First-principles data

Compound, Symmetry, System, Method, Remark, Result, lab value
In2ScYN4, Cm, "+1.5% shear, axes [001] and [010]", vdW-DF-cx, -, mean electron mass 0.15 m_e, -
NbWS3Te, Pm, -0.5% biaxial strain in the (001) plane, optB88-vdW, doubtful, density of states within about 0.4 eV of the Fermi level 0.512 states/eV per atom, -
MnPdCoPt5, Pmm2, on the lattice of MnPdCoNi5, DFT-PBEsol, -, mean distance to the nearest neighbour 2.459 Å; mean distance from the Pt site to its 12 nearest neighbours 2.517 Å, -
SiSSe, P3m1, -, GW (G₀W₀@PBE), -, calculated band gap 1.42 eV, -
W2MoO9, Cmmm, "under uniaxial strain of +3% in the [001] direction, other dimensions fixed", revPBE, doubtful: the gap is so narrow that the bands may be crossed or inverted, calculated smallest direct gap 1.009 eV, -
antifluorite ReK2Br6, -, under biaxial strain of +1.2% in the (001) plane, DFT-PBEsol, not the ground state, net moment 0.33 μB/atom, -
h-Al2Ti, -, +0.75% axial strain in the [001] direction, DFT-PBE, -, "density of states within about 0.2 eV of the Fermi level 0.444 states/eV per atom; energy relative to the unstrained cell 0.427 meV/atom; uniaxial stress, positive in tension 1.140 GPa", -
Ag6AlAs, Pmm2, -, MACE-MPA-0 (machine-learned potential), -, shear modulus (Hill average) 19.36 GPa; Young's modulus (Hill average) 53.84 GPa; Poisson's ratio (Hill average) 0.391; longitudinal speed of sound in a polycrystal 3.506 km/s; transverse speed of sound in a polycrystal 1.486 km/s; elastic Debye temperature 191.8 K, -
Ti2PtCu, P4/mmm, -, DFT (LDA), doubtful, mean Fermi velocity 2.460 10⁵ m/s, -
GaBiO3, R3c, "-2.25% biaxial strain in (0001), no Poisson relaxation", PET-OMAD-S (machine-learned potential), -, "energy relative to the unstrained cell 15.28 meV/atom; mean in-plane stress, positive in tension -9.487 GPa", -
Mg2CdSbCl3, P4/mmm, -, PET-OMAD-S (machine-learned potential), -, energy of formation -1.03 eV/atom, -
Ga3Pd2La, P6/mmm, under biaxial strain of +2.4% in the (10-10) plane, DFT-PBEsol, -, "density of states within about 0.2 eV of the Fermi level 0.401 states/eV per atom; energy relative to the unstrained cell 13.41 meV/atom; mean in-plane stress, positive in tension 4.719 GPa", -
hexagonal WN, P-6m2, "under uniaxial strain of +1% in the [1-100] direction, other dimensions fixed", DFT-r2SCAN, -, "density of states within about 0.2 eV of the Fermi level 0.499 states/eV per atom; mean Fermi velocity 7.219 10⁵ m/s; energy relative to the unstrained cell 1.998 meV/atom; uniaxial stress, positive in tension 6.561 GPa", -
MoCaSr2O6, Fm-3m, -, DFT-PBEsol, -, bulk modulus 127 GPa, -
As2Se3, P2_1/c, -, LAK, -, calculated band gap 1.41 eV, band gap = 1.8 eV
B3Al2Sb5, C2, -, HSE06@PBE, -, calculated smallest direct gap 1.855 eV, -
SnZrPb2O6, P4mm, under biaxial strain of -1% in the (110) plane, DFT-PBEsol, -, calculated smallest direct gap 2.538 eV, -
BGaAlSb3, P3m1, -, PET-MAD-S 1.6 (machine-learned potential), -, shear modulus (Hill average) 36.35 GPa; Young's modulus (Hill average) 90.74 GPa; elastic constant C11 107.0 GPa; elastic constant C12 33.10 GPa; elastic constant C13 31.59 GPa; elastic constant C33 136.9 GPa, -
ordered PtIrSi0.5Ge1.5, Pm, -, MACE-MPA-0 (machine-learned potential), -, energy of formation -0.49 eV/atom, -
HgZnPI, Pmm2, +2% biaxial strain in the (001) plane, DFT-PBEsol, -, calculated smallest direct gap 1.159 eV, -
rock-salt ScN, Fm-3m, -, r2SCAN+rVV10, -, calculated band gap 0.31 eV, band gap = 0.9 eV
TiMnO3-II, -, at a pressure of 4 GPa, DFT-PBEsol, -, largest spin moment on one atom 4.099 μB, "TiMnO3 (R3c) at ambient pressure: ordered moment = 3.9 μB (for Mn, 2 K, neutron diffraction)"
PbGeCS, P3m1, "-1.5% biaxial strain in the (0001) plane, other dimensions held", PBEsol+D3(BJ), -, mean Fermi velocity 2.623 10⁵ m/s, -
TiW, Pm-3m, -0.5% biaxial strain in the (001) plane, EAM (force field), -, lowest optical phonon at the zone centre (negative if imaginary) 252.3 cm⁻¹, -